Calculated properties

crystal, space group, system, theory, result, experimental value
LaScAsTe, No. 160, -, HISS, calculated bandgap energy 0.00 eV, -
zirconium palladium boride (ZrPd₃B), No. 221, -, PBEsol, E_f -0.35 eV atom⁻¹, -
Tl₂SiSe₃, No. 2, biaxially strained by -1.6% in the (001) plane, SevenNet-0 (machine-learned potential), total energy per atom referenced to zero strain 0.793 meV per atom; direction-averaged in-plane stress σip (positive for tension) -0.222 GPa, -
half-Heusler ScAuSn, No. 216, P = 1.5 GPa, PET-OMAD-S (machine-learned potential), isotropic average of the lattice thermal conductivity tensor at 300 K 10.22 W/m·K; average lattice thermal conductivity of the isotopically pure crystal at 300 K 10.30 W/m·K, "ScAuSn (F-43m) at ambient pressure: thermal conductivity = 11 W/(m K) (polycrystal, 295 K, less the electrons' part, flash diffusivity with Dulong-Petit heat capacity)"